formula  space group  case  theory  remark  result  measured
Hf₂Ta₃C₅  C2/m, no. 12  -  GGA-PBEsol  -  electronic DOS in a window of about ±0.4 eV centered on the Fermi energy 0.264 states/eV per atom  -
anti-CdI2-type Ta₂C  -  Ti-on-Ta substitution (Ti_Ta), 1 of 18 replaced  GGA-PBEsol  -  electronic DOS in a window of about ±0.4 eV centered on the Fermi energy 0.332 states/eV per atom  -
SnSi₃Ge₄  R3m, no. 160  neutral Sn monovacancy (V_Sn), 32-site supercell  GGA-PBEsol  doubtful  electronic DOS in a window of about ±0.4 eV centered on the Fermi energy 0.207 states/eV per atom  -
MnCoFeNi₅  P4/mmm, no. 123  -  GGA-PBE  -  electronic DOS in a window of about ±0.4 eV centered on the Fermi energy 1.219 states/eV per atom; spin polarization near the Fermi level -46.69 %; largest single-site spin moment (m_max) 2.954 μ_B  -
Ni  Fm-3m  -  GGA-PBEsol  -  electronic DOS in a window of about ±0.4 eV centered on the Fermi energy 1.523 states/eV per atom; spin polarization near the Fermi level -65.80 %; largest single-site spin moment (m_max) 0.635 μ_B; orientationally averaged unscreened plasma frequency 7.220 eV; directionally averaged resistivity–mean free path product 3.910 10⁻¹⁶ Ω m²  ordered moment = 0.62 μB (for Ni, neutron scattering), plasma energy = 4.88 eV (Drude fit by eye to infrared optical constants); Ni (Fm-3m): product of resistivity and mean free path = 18.3 10⁻¹⁶ Ω m² (film, 295 K, by Fuchs' model, Fuchs-Sondheimer fit of resistivity against thickness)
MgZn2-type BaMg₂  -  -  AM05  -  electronic DOS in a window of about ±0.4 eV centered on the Fermi energy 0.800 states/eV per atom  -
Pt₅Al₃  Pbam, no. 55  Zn-on-Al substitution (Zn_Al) (next to 4 Al and 8 Pt), 1 of 12 replaced  GGA-PBE  -  electronic DOS in a window of about ±0.4 eV centered on the Fermi energy 0.244 states/eV per atom  -
TiTaWN₃  P3m1, no. 156  -  SCAN  -  electronic DOS in a window of about ±0.4 eV centered on the Fermi energy 0.253 states/eV per atom  -
WTaSe₃Te  P3m1, no. 156  neutral interstitial Te (Teᵢ), 24-site supercell  PBE+D3(BJ)  -  electronic DOS in a window of about ±0.4 eV centered on the Fermi energy 0.293 states/eV per atom  -
hcp Re  P63/mmc  neutral Re interstitial, 36-atom cell  GGA-PBEsol  doubtful: the cell's symmetry or starting geometry may have kept it from a lower structure  electronic DOS in a window of about ±0.4 eV centered on the Fermi energy 0.767 states/eV per atom  -
VMo3Te4S4  Pm  -  rVV10  -  electronic DOS in a window of about ±0.4 eV centered on the Fermi energy 0.442 states/eV per atom; VMo₃Te₈–VMo₃S₈ mixing energy (Pm endmembers as reference) -16.91 meV per atom  -
Ta₄Nb₂C₂N  P1, no. 1  -  GGA-PBEsol  -  electronic DOS in a window of about ±0.4 eV centered on the Fermi energy 0.351 states/eV per atom; Ta₄Nb₂N₃–Ta₄Nb₂C₃ mixing energy (Cm endmembers as reference) -14.62 meV per atom  -
Ge₄Si₃C  R3m, no. 160  -  r²SCAN  -  electronic DOS in a window of about ±0.4 eV centered on the Fermi energy 0.085 states/eV per atom  -
Nb2MoN3  P-6m2  -  GGA-PBEsol  -  electronic DOS in a window of about ±0.4 eV centered on the Fermi energy 0.313 states/eV per atom  -
PdNiGeSi  P21/m  neutral Ge vacancy, 32-atom cell  r²SCAN  -  electronic DOS in a window of about ±0.4 eV centered on the Fermi energy 0.321 states/eV per atom  -
η2-AlCu  -  Au-on-Cu substitution (Au_Cu) (site 3 of 3), 1 of 15 replaced  r²SCAN  -  electronic DOS in a window of about ±0.4 eV centered on the Fermi energy 0.179 states/eV per atom  -